Calculated properties

Calculations on Ti₂NbCo₉ in Cmmm (under uniaxial strain of +1.2% in the [100] direction) with PBEsol yield a V/N of 11.2 A^3/atom. With MACE-MPA-0 (machine-learned potential), we obtain for CoNiSi₄ in I4₁/amd (under uniaxial strain of +1.6% in the [110] direction) a V/N of 13.2 A^3/atom. Calculations on PdNi₃Si₄ in Pm (under uniaxial strain of +1.2% in the [001] direction) with PBEsol yield a V/N of 12.6 A^3/atom. As measured, ZnSO4 (Pnma) has a volume of 11.48 Å³/atom (diffraction). With PBE, we obtain for ZnSO4 in F-43m a V/N of 20.3 A^3/atom. Calculations on HfZrN₂ in P3m1 with PBE yield a V/N of 11.9 A^3/atom. With PET-OMAD-S (machine-learned potential), we obtain for ScNi₆AsP₃ in P6̄m2 (under uniaxial strain of +2.4% in the [0001] direction) a V/N of 12.2 A^3/atom. Experimentally, P2O3 (P21/m) has a volume of 16.60 Å³/atom (diffraction). Calculations on phosphorus(III) oxide (P₂O₃) in Fd3̄m with r2SCAN+D3(BJ) yield a V/N of 16.5 A^3/atom. With PBE+D3(BJ), we obtain for HfPtCl₆ in P312 (under 3 GPa) a V/N of 21.1 A^3/atom. Calculations on PdNi3GeSi3 in Pm (at 8 GPa) with PBE yield a V/N of 12.7 A^3/atom. In the lab, PrN (Fm-3m) shows a volume of 16.73 Å³/atom (diffraction). With PBE, we obtain for praseodymium(III) nitride (PrN) in Fm3̄m a V/N of 16.3 A^3/atom. Calculations on InSn in Cmme (at 1.5 GPa) with PBE yield a V/N of 27.0 A^3/atom. As measured, H2O (I41/amd) has a volume of 6.20 Å³/atom (diffraction). Calculations on dihydrogen monoxide (H₂O) in I4₁/amd with r2SCAN+D3(BJ) yield a V/N of 5.9 A^3/atom.